Calculations on beta-yttrium trifluoride with r2SCAN yield an average volume per atom of 12.0 Å3/atom. In the lab, it shows a volume of 11.96 Å³/atom (diffraction). With rev-vdW-DF2, we obtain for Pb<sub>2</sub>RbCl<sub>5</sub> (No. 14) an average volume per atom of 28.1 Å3/atom.